Simulation summary

Experimentally, Ti5Si3 (P63/mcm) has a bulk modulus of 140 GPa (single crystal, Hill average of elastic constants measured by resonance). Calculations on Ti5Si3 [P63/mcm] with a learned potential, Reuss's bound at 300 K, on a structure that the potential relaxed and DFT didn't yield a Reuss bulk modulus at 300 K from a machine-learning interatomic potential of 139.2 GPa.
Calculations on Ag2HfTe3 [C2/m, No. 12] with a learned potential, Reuss's bound at 300 K, on a structure that the potential relaxed and DFT didn't yield a Reuss bulk modulus at 300 K from a machine-learning interatomic potential of 39.0 GPa.